compound, space group, case, theory, remark, result, experimental value
Al3InB2As6, "P1, No. 1", "Ge at the B position (site 1 of 2), 1/4 substitution", r2SCAN+D3(BJ)-ATM, -, substitution energy E_sub -1.0 eV, -
SnHfMg4O8, "F-43m, No. 216", -, HISS, -, calculated max. energy gap near E_F 5.599 eV; calculated energy gap between occupied and unoccupied states 5.599 eV, -
Mo2Ta5(100) slab, "I4/mmm, No. 139", 8.1 Å thick film, PBEsol, -, work function Φ 3.9 eV, -
LaBa2O3, "Immm, No. 71", -, SevenNet-0 (machine-learned potential), -, volume 20 Å³/atom, -
1T-niobium disulfide, -, "C at the S position, 2.78% C doping", r2SCAN+rVV10, "doubtful: the cells may differ in a second way, such as a distortion that only some of them made, so their differences needn't come from the stated change", density of states N(E) averaged over approximately E_F ± 0.4 eV 0.453 states/eV per atom, -
MnSrCs2Br6(10-10) slab, "P-3m1, No. 164", 6.7 Å thick film, HSE06, -, calculated band gap E_g 4.7 eV, -
SnWV(101) slab, "I4/mmm, No. 139", 6.2 Å thick film, r²SCAN, -, density of states N(E) averaged over approximately E_F ± 0.2 eV 0.853 states/eV per atom, -
TiZr3Hf4, "Pmn21, No. 31", "Na at the Zr position (site 1 of 2), 1/12 substitution", r²SCAN, -, unit-cell parameter a 10.09 Å; lattice parameter b 6.374 Å; lattice parameter c 5.523 Å; average distance from the dopant site to its 12 nearest neighbors 3.179 Å; lattice volume change on a per-atom basis 0.090 %, -
Nb2CN, "Imm2, No. 44", -, r²SCAN, -, unit-cell parameter a 3.003 Å; lattice parameter b 5.721 Å; lattice parameter c 5.203 Å, -
Mo3TiS6Te2, "P1, No. 1", "neutral Mo vacancy (site 3 of 3), 24-atom host supercell", rVV10, doubtful: it relaxed to a cell whose proportions differ from the given one's by over 8%, density of states N(E) averaged over approximately E_F ± 0.4 eV 0.606 states/eV per atom, -
In2Ni6N, "Fm-3m, No. 225", "neutral Ni vacancy, 36-atom host supercell", HSEsol, "doubtful: the average over energy may be far from the value at the Fermi level itself, and can even change the other way", density of states N(E) averaged over approximately E_F ± 0.4 eV 0.335 states/eV per atom, -
Al4Au3Ca2Si2(110) slab, "Cmmm, No. 65", 4.1 Å thick film, r²SCAN, -, work function Φ 4.0 eV, -
Cu3Fe2Ni3, "Cmmm, No. 65", -, PBEsol, -, density of states N(E) averaged over approximately E_F ± 0.4 eV 0.997 states/eV per atom; spin polarization near the Fermi level -68.05 %; VRH shear modulus G 70.97 GPa; Hill-averaged Young's modulus 189.8 GPa; highest phonon frequency at q = 0 for the cell used in the calculation 284.5 1/cm; highest spin magnetic moment among all atomic sites 2.812 Bohr magnetons, -
iron vanadate-IV(001) slab, -, 7.1 Å thick film, HSE06, not the ground state, electron affinity χ 5.2 eV, -
CuNiTa, "P-6m2, No. 187", -, PBEsol, -, elastic stiffness c13 120.3 GPa; elastic stiffness c33 395.6 GPa; elastic stiffness c44 56.70 GPa; Poisson's ratio (Voigt–Reuss–Hill average) 0.335; isotropic aggregate V_P 4.983 km/s; v_t (polycrystal) 2.482 km/s, -
VZrSi2O7, "C2, No. 5", "neutral interstitial H atom, 33-atom host supercell", SCAN+rVV10, -, M_tot per cell 8 Bohr magnetons; highest spin magnetic moment among all atomic sites 2.437 Bohr magnetons, -
Bi3SbSTe5, "Cm, No. 8", "neutral Te vacancy (site 5 of 5), 30-atom host supercell", HISS, -, calculated max. energy gap near E_F 0.638 eV; calculated energy gap between occupied and unoccupied states 0.638 eV, -
YSc6N7, Immm, -, PBEsol, -, bulk modulus B 205 GPa, -
Ca2Pd2CuGe3, Pm, -, r²SCAN, doubtful: a label or description may not fit the structure that was computed, unit-cell parameter a 4.233 Å; lattice parameter b 4.206 Å, -
silver indium telluride, "I-42d, No. 122", "Sc at the Ag position, 1/8 substitution", HSE06, -, calculated max. energy gap near E_F 0.922 eV; calculated energy gap between occupied and unoccupied states 0.000 eV, undoped AgInTe2 (I-42d): band gap 1.03 eV
MnCu2In, Fm-3m, "(110) surface, 8.6 Å film", LDA, -, density of states N(E) averaged over approximately E_F ± 0.2 eV 0.538 states/eV per atom; highest spin magnetic moment among all atomic sites 3.862 Bohr magnetons, -
calcium pyrotantalate, "Fd-3m, No. 227", "Bi at the Ta position, 1/8 substitution", HSE06, doubtful, calculated max. energy gap near E_F 2.175 eV, -
Ru4YP2, "P42/mnm, No. 136", "Os at the Ru position, 1/16 substitution", vdW-DF2, doubtful: it includes the strain energy of another functional's geometry, substitution energy E_sub 0.4 eV, -
SnPbGe5Se5Te2, Imm2, -, r²SCAN, doubtful: the gap is so narrow that the bands may be inverted, direction-averaged hole mass m_h (harmonic mean) 0.116 m_0, -